{"compound": "LaMn4In8", "space_group": "I4/mmm, no. 139", "method": "DFT-PBE", "magnetic moment [μ_B/atom]": 0.83}
{"compound": "Zn6SSe5", "space_group": "P3m1", "method": "DFT-PBEsol", "remark": "doubtful: it includes the strain energy of another functional's geometry", "E_f [eV/atom]": -0.67}
{"compound": "β-Si3N4", "system": "at 5 GPa", "method": "WC", "theoretical E_g (direct) [eV]": 4.489, "measured": "Si3N4 (Fd-3m) at ambient pressure: band gap 4.85 eV (powder, soft X-ray emission and absorption)"}
{"compound": "AgCrSSe", "space_group": "R3m, no. 160", "method": "DFT-PBEsol", "mean atomic volume [Å³ per atom]": 18.9}